First-principles data

monoclinic Cd6SSeTe4 in Cm, #8
functional: MACE-MPA-0 (machine-learned potential)
bulk elastic modulus: 22 GPa

C$_{3}$H$_{6}$N$_{2}$S in No. 14
functional: HISS
remark: doubtful: the cells may differ in a second way, such as a distortion that only some of them made, so their differences needn't come from the stated change
computed VBM–CBM gap: 5.50 eV

Pb3CdSeTe3 in Cm, at 6 GPa
functional: PBEsol
remark: doubtful: the gap is so narrow that the bands may be crossed or inverted
computed minimum vertical band gap: 0.656 eV

CaAuAs in No. 187
functional: PBEsol
crystallographic density D$_{x}$: 7.776 g/cc
average nearest-neighbor distance: 2.748 Å
length of lattice vector a: 4.340 Å
lattice parameter c: 4.084 Å
mean distance d$_{avg}$ of the 3 nearest atoms from the Au site: 2.506 Å

h-BN in P63/mmc, -3% biaxial strain in the (0001) plane
functional: r2SCAN+rVV10
remark: doubtful
orientationally averaged effective hole mass (harmonic average): 0.974 m_e

Sc$_{3}$IrO$_{6}$ in No. 148, under biaxial strain of -1% in the (0001) plane
functional: r2SCAN
length of lattice vector a: 8.791 Å
lattice parameter c: 10.53 Å
crystallographic density D$_{x}$: 5.979 g/cc
average nearest-neighbor distance: 2.069 Å
d$_{min}$(Ir–first shell): 2.056 Å
maximum distance from Ir to its first-shell neighbors: 2.089 Å

Ta$_{2}$Nb$_{5}$ in No. 139
functional: PET-MAD-S 1.6 (machine-learned potential)
lowest optical-branch frequency at the BZ center (negative for an imaginary mode): 40.05 1/cm

FeB-type MnB, ε_[010] = +1.5%, uniaxial
functional: PBEsol
length of lattice vector a: 5.333 Å
b: 3.007 Å
lattice parameter c: 4.058 Å
crystallographic density D$_{x}$: 6.710 g/cc
average nearest-neighbor distance: 1.976 Å
d$_{min}$(B–first shell): 1.815 Å
measured: MnB (Pnma): a = 5.56, b = 2.977, c = 4.145 Å (diffraction, on the paper's own axes); unstrained MnB (Pnma): density 6.2 g/cm³ (288 K)

RbLiGeF6 in P312
functional: PBEsol
cell volume per atom: 15.5 A^3/atom

TiPtSi in No. 189
functional: PBEsol
Debye temperature (elastic): 426.1 K

Ta$_{5}$W$_{4}$Al in No. 123
functional: SevenNet-l3i5 (machine-learned potential)
lowest optical-branch frequency at the BZ center (negative for an imaginary mode): 45.18 1/cm

Zn2SnPbAs2Sb2 in Ama2
functional: PBEsol
energy per atom referenced to the C2 atomic arrangement: 6.362 meV/atom